Simulation summary

Ca3At4I2 [P-1]
functional: r2SCAN+D3(BJ)
average volume per atom: 42.5 A^3/atom

ScSe [P-6m2]
functional: SevenNet-0 (machine-learned potential)
average volume per atom: 21.0 A^3/atom
measured: ScSe (Fm-3m): volume = 20.09 Å³/atom (diffraction)

RbCa2Cl5 [Immm], under an applied pressure of 6 GPa
functional: r2SCAN+D3(BJ)
average volume per atom: 23.0 A^3/atom

TlMgScCl6 [P312]
functional: r2SCAN+SOC
average volume per atom: 28.7 A^3/atom

Ti6PtSn2 [P-62m]
functional: r2SCAN+SOC
average volume per atom: 18.1 A^3/atom

cadmium germanium phosphide chalcopyrite
functional: DFT-LDA
average volume per atom: 21.6 A^3/atom
measured: volume = 22.15 Å³/atom (diffraction)

Cd5ZnSe2Te4 [P3m1]
functional: SCAN+rVV10
average volume per atom: 31.3 A^3/atom

lead diselenide [I4/mcm], ε_biax = +0.75% in the (001) plane
functional: DFT (r2SCAN)
average volume per atom: 27.5 A^3/atom

AuAlSe2 [R-3m]
functional: PET-OMat-S+D3(BJ) (machine-learned potential)
average volume per atom: 22.5 A^3/atom

InAlP2 [P3m1], under an applied pressure of 1 GPa
functional: DFT (r2SCAN)
average volume per atom: 22.7 A^3/atom

AgBr3 [R-3m]
functional: DFT (PBEsol)
average volume per atom: 30.1 A^3/atom

sodium hexachlorostannate(IV) [P-31m]
functional: hybrid DFT (HSE06)
average volume per atom: 25.9 A^3/atom

KCaSb [P63/mmc]
functional: mBEEF
average volume per atom: 32.8 A^3/atom

ZrIn3 [I4/mmm], ε_biax = -1.2% in the (001) plane
functional: DFT (r2SCAN)
average volume per atom: 22.0 A^3/atom

Mg2PtAg [Fm-3m]
functional: BEEF-vdW
average volume per atom: 17.4 A^3/atom

Cs4AuCuAs2 [C2/m], uniaxial strain ∥ [100]: -1.5%
functional: DFT (r2SCAN)
average volume per atom: 35.8 A^3/atom